Simulation summary

crystal	symmetry	experiment	method	remark	result
Sr3Al2WO9	No. 164	-	HSE06	-	high-frequency dielectric constant 3.98; refraction index 2.00; n_max − n_min 0.001; reflectivity below the band gap 0.110; optical polarizability 20.3 Å³ per formula unit
Sr5Ru4O15	No. 165	-	HSE06	-	high-frequency dielectric constant 6.32; refraction index 2.51; n_max − n_min 0.152; reflectivity below the band gap 0.186; optical polarizability 45.9 Å³ per formula unit
Ba2BiInS5	No. 36	-	HSE06	-	high-frequency dielectric constant 6.05; refraction index 2.46; n_max − n_min 0.235; reflectivity below the band gap 0.178; optical polarizability 36.6 Å³ per formula unit
Y3BiO7	Cmcm	-	r²SCAN	-	high-frequency dielectric constant 4.47; ionic part of the relative permittivity 17.0; refraction index 2.11; n_max − n_min 0.046; reflectivity below the band gap 0.128; optical polarizability 19.5 Å³ per formula unit
SrCaFe(PO4)2	No. 2	-	HSE06	-	high-frequency dielectric constant 2.81; refraction index 1.67; n_max − n_min 0.028; reflectivity below the band gap 0.064; optical polarizability 14.8 Å³ per formula unit
FeGe2O4	Imma	-	r2SCAN+U and HSE06	has imaginary modes	high-frequency dielectric constant 5.11; refraction index 2.26; n_max − n_min 0.020; reflectivity below the band gap 0.150; optical polarizability 11.4 Å³ per formula unit; highest LO frequency of the IR-active modes 688 cm^-1
SrLaAlS4	P21/m	-	HSE06	-	high-frequency dielectric constant 4.87; refraction index 2.21; n_max − n_min 0.082; reflectivity below the band gap 0.142; optical polarizability 23.3 Å³ per formula unit
wurtzite ZnS	No. 186	ZnS (phase not stated): electronic permittivity 5.2 (optical dielectric constant), refractive index 2.36 (at 600 nm); ZnS (wurtzite, P63mc): size of the birefringence 0.004 (single crystal, at 1400 nm)	r²SCAN	-	high-frequency dielectric constant 5.38; ionic part of the relative permittivity 3.02; refraction index 2.32; n_max − n_min 0.023; reflectivity below the band gap 0.158; optical polarizability 5.55 Å³ per formula unit
MoO2F2	No. 26	-	r2SCAN and r2SCAN+rVV10	has imaginary modes	high-frequency dielectric constant 2.55; ionic part of the relative permittivity 1.56; refraction index 1.60; n_max − n_min 0.316; reflectivity below the band gap 0.053; optical polarizability 7.99 Å³ per formula unit
Ba3ZnON2	P4/mmm	-	HSE06	-	high-frequency dielectric constant 5.11; refraction index 2.26; n_max − n_min 0.327; reflectivity below the band gap 0.149; optical polarizability 21.3 Å³ per formula unit
LiNO3	No. 167	refractive index 1.429 (powder, at 589 nm, along c, grain immersion in white light)	HSE06	-	high-frequency dielectric constant 2.52; refraction index 1.59; n_max − n_min 0.265; reflectivity below the band gap 0.051; optical polarizability 3.79 Å³ per formula unit
RbErO2	R-3m	-	HSE06	-	high-frequency dielectric constant 3.32; refraction index 1.82; n_max − n_min 0.080; reflectivity below the band gap 0.085; optical polarizability 6.91 Å³ per formula unit
CsSmMnSe3	No. 63	-	HSE06	-	high-frequency dielectric constant 4.95; refraction index 2.22; n_max − n_min 0.328; reflectivity below the band gap 0.144; optical polarizability 25.3 Å³ per formula unit
NbO2F	No. 9	-	r²SCAN	-	high-frequency dielectric constant 4.26; ionic part of the relative permittivity 45.6; refraction index 2.06; n_max − n_min 0.341; reflectivity below the band gap 0.120; optical polarizability 7.36 Å³ per formula unit
Al2GeS	No. 122	-	HSE06	-	high-frequency dielectric constant 8.68; refraction index 2.95; n_max − n_min 0.081; reflectivity below the band gap 0.243; optical polarizability 15.0 Å³ per formula unit
La2MgGeO6	No. 148	-	r²SCAN	-	high-frequency dielectric constant 4.38; ionic part of the relative permittivity 21.4; refraction index 2.09; n_max − n_min 0.040; reflectivity below the band gap 0.125; optical polarizability 14.8 Å³ per formula unit